First-principles data

InGaN2 in P-4m2
functional: PET-OMAD-S (machine-learned potential)
mean atomic volume: 13 Å³ per atom

tetragonal BiBrO in P4/nmm, no. 129
functional: r2SCAN+D3(BJ)
mean atomic volume: 21 Å³ per atom
measured: volume 20.64 Å³/atom (diffraction)

Ca3Ag3As2P in P-62c
functional: PET-OMat-S (machine-learned potential)
mean atomic volume: 21 Å³ per atom

Mo₃Nb₂W in P3m1, no. 156
functional: PET-MAD-S 1.6 (machine-learned potential)
mean atomic volume: 16 Å³ per atom